| Crystal | Symmetry | Case | experiment | Theory | Remark | Result |
|---|---|---|---|---|---|---|
| B2 NiMn | - | - | volume 13.23 Å³/atom (diffraction) | rSCAN | - | V/N 12.4 Å3/atom |
| BST50 | Fm-3m | - | - | GGA-PBE | - | density 5.449 g/cc; mean nearest-neighbour (NN) spacing 2.160 Å; unit-cell edge length a 7.979 Å; minimum distance from Ti to any other atom 1.995 Å |
| defect chalcopyrite cadmium gallium selenide | I-4 | (110)-plane biaxial strain: +1.5% | - | PBE+D3 | - | hole conductivity effective mass (directional harmonic mean) 0.328 m_0 |
| Re1 S8 Ta1 W2 | P2/m | - | - | r2SCAN+D3(BJ) | - | electronic density of states near the Fermi level (within about 0.4 eV) 0.487 states/eV per atom |
| Hf3TiO8 | P-43m | - | - | revPBE | - | theoretical E_gap 3.32 eV |
| Ca1 La2 O6 Zr1 | P21/c | - | - | GGA-PBE | - | theoretical Eg^dir 3.138 eV |
| ZrTi5N6 | C2/m | -1% biaxial strain in the (001) plane | - | GGA-PBE | - | V/N 9.9 Å3/atom |
| Al1 Ga3 N4 | P3m1 | - | - | GGA-PBEsol | - | me* 0.22 m_0 |
| As4 Mn4 Nb1 Ni4 | I4/m | - | - | GGA-PBE | - | V/N 13.8 Å3/atom |
| Fe1 O6 Pb2 Ta1 | C2/m | - | - | GGA-PBE | doubtful | me* 0.96 m_0 |
| Cd4SeSTe2 | Pm | - | - | Stillinger-Weber (force field) | - | Voigt–Reuss–Hill shear modulus 25.26 GPa; Young's modulus (Voigt–Reuss–Hill average) 64.50 GPa; Poisson's ratio νH in the Hill approximation 0.277; polycrystalline longitudinal elastic wave velocity vl 3.803 km s⁻¹; polycrystalline transverse sound velocity 2.113 km s⁻¹; ΘD (elastic) 225.7 K |
| InCu3O2 | Pmma | at 4 GPa | - | GGA-PBE | doubtful: it relaxed to a cell whose proportions differ from the given one's by over 8% | V/N 15.2 Å3/atom |
| Ba2 O6 Ti1 Zr1 | P4/mmm | uniaxially strained by +3% along [110], zero transverse strain | - | rigid-ion Morse (force field) | - | E(ε) − E(0) 10.95 meV/atom; longitudinal stress in uniaxial tension (+) or compression (−) 8.174 GPa |
| Al1 As1 B1 N1 | R3m | (10-10)-plane biaxial strain: -1.5% | - | PET-OMat-S (machine-learned potential) | - | softest optical mode frequency at q = 0 (negative if unstable) 143.9 cm^-1 |
| vacancy-ordered double perovskite cesium hexachlorostannate | Fm-3m | - | volume 30.97 Å³/atom (diffraction) | PET-MAD-S 1.6 (machine-learned potential) | - | V/N 31.9 Å3/atom |
| Na2CoGeO4 | P-3m1 | - | - | PET-OMat-S (machine-learned potential) | - | softest optical mode frequency at q = 0 (negative if unstable) -92.32 cm^-1 |